{"compound": "NbTaW6", "space_group": "#65", "method": "r2SCAN+SOC", "formation energy per atom [eV atom⁻¹]": -0.06}
{"compound": "Fe2Ni2Tl", "space_group": "R-3m", "method": "LDA", "remark": "doubtful: it includes the strain energy of another functional's geometry", "formation energy per atom [eV atom⁻¹]": 0.29}
{"compound": "Cu2LaZn3", "space_group": "#191", "method": "r2SCAN", "D_calc [g/cm^3]": 7.598, "mean nearest-neighbor separation [Å]": 2.670, "unit-cell parameter a [Å]": 5.262, "c-axis lattice parameter [Å]": 4.212, "average nearest-neighbor distance at the 6-coordinate Cu site [Å]": 2.597}
{"compound": "Ga2Ru", "space_group": "#70", "method": "PBEsol on HSE06 bands + SOC", "isotropically averaged electron mobility μe at room temperature [cm²/(V s)]": 13.65, "isotropically averaged hole mobility (T = 300 K) [cm²/(V s)]": 692.5, "measured": "hole mobility = 129 cm²/(V s) (polycrystal, 95% dense, 1.1e+18 carriers per cm³, 300 K, Hall mobility, Hall effect)"}
{"compound": "NiSiSr", "space_group": "#129", "method": "HISS+SOC", "density of electronic states g(E) within roughly 0.2 eV on either side of the Fermi level [states/eV per atom]": 0.541}
{"compound": "AuCu2VSe4", "space_group": "P-42m", "method": "PET-OMAD-S (machine-learned potential)", "C44 [GPa]": 14.50, "Poisson's ratio (Hill)": 0.283, "longitudinal sound speed in the polycrystalline material [km/s]": 3.123, "speed of sound (shear waves, polycrystal) [km/s]": 1.718, "Debye characteristic temperature from elastic data [K]": 201.4}
{"compound": "Ag2LaY3", "space_group": "#123", "method": "AM05", "density of electronic states g(E) within roughly 0.2 eV on either side of the Fermi level [states/eV per atom]": 1.171}
{"compound": "Ca4ClIN2", "space_group": "#187", "system": "-3% [11-20] uniaxial strain", "method": "r2SCAN", "lowest optical phonon frequency at Γ (imaginary shown as negative) [cm-1]": 63.68}
{"compound": "Nb2PdS4Se2", "space_group": "#12", "system": "+0.5% [010] uniaxial strain", "method": "HSE06+D3(BJ)", "calculated electronic band gap [eV]": 0.00}
{"compound": "CaPPt", "space_group": "#194", "method": "HSE06", "C33 [GPa]": 110.5, "C44 [GPa]": 34.69, "Poisson's ratio (Hill)": 0.344, "longitudinal sound speed in the polycrystalline material [km/s]": 4.450, "speed of sound (shear waves, polycrystal) [km/s]": 2.171, "Debye characteristic temperature from elastic data [K]": 267.6}
{"compound": "ZnIn4Sb4S", "space_group": "R3m", "method": "PET-OMat-S (machine-learned potential)", "lowest optical phonon frequency at Γ (imaginary shown as negative) [cm-1]": -35.05}
{"compound": "La3TeS2", "space_group": "P-3m1", "method": "r2SCAN", "c-axis resistivity–mean free path product [10⁻¹⁶ Ω m²]": 19.98}
{"compound": "YPdP", "space_group": "P63/mmc", "system": "+2% biaxial strain in the (0001) plane", "method": "HSE06", "remark": "doubtful: the k-mesh, or the interpolation on it, may be too coarse", "density of electronic states g(E) within roughly 0.2 eV on either side of the Fermi level [states/eV per atom]": 0.260}
{"compound": "LiMgPt2Sc2", "space_group": "#2", "method": "HSE06", "calculated electronic band gap [eV]": 0.00}
{"compound": "GeMgP2", "space_group": "#122", "method": "HISS+SOC", "calculated Eg (direct) [eV]": 2.351, "measured": "GeMgP2 (sphalerite, F-43m): band gap = 2.0 eV"}
{"compound": "Ga3Pd2", "space_group": "#164", "method": "HSE06", "remark": "without LO-TO splitting", "highest Γ-point phonon frequency [cm-1]": 217}
{"compound": "Li3GaI4", "space_group": "I4/mmm", "method": "HSE06", "calculated electronic band gap [eV]": 2.20}
{"compound": "RuWO4", "space_group": "I41md", "method": "PBEsol+SOC", "density of electronic states g(E) within roughly 0.4 eV on either side of the Fermi level [states/eV per atom]": 0.209}
{"compound": "Fe2LaO9RuSr2", "space_group": "#164", "method": "HSE06", "net magnetization [μB per atom]": 0.87}
{"compound": "zinc-blende CdS", "space_group": "F-43m", "method": "PBEsol", "mean atomic volume [Å³/atom]": 24.8, "measured": "volume = 24.81 Å³/atom (diffraction)"}
{"compound": "Pt2Ag", "space_group": "P-3m1", "method": "PBEsol", "room-temperature resistivity [uOhm cm]": 7.9}
{"compound": "Ir3Zn", "space_group": "#47", "method": "HISS", "density of electronic states g(E) within roughly 0.2 eV on either side of the Fermi level [states/eV per atom]": 0.506, "average band velocity magnitude at EF [10⁵ m/s]": 5.395}
{"compound": "ScNbP2", "space_group": "R3m", "method": "MACE-MPA-0 (machine-learned potential)", "formation energy per atom [eV atom⁻¹]": -1.17}
{"compound": "CSn7", "space_group": "#215", "system": "+4.5% shear deformation between [001] and [110]", "method": "optB88-vdW", "density of electronic states g(E) within roughly 0.2 eV on either side of the Fermi level [states/eV per atom]": 0.402, "strain energy [meV atom⁻¹]": 3.487, "τ [GPa]": 0.791}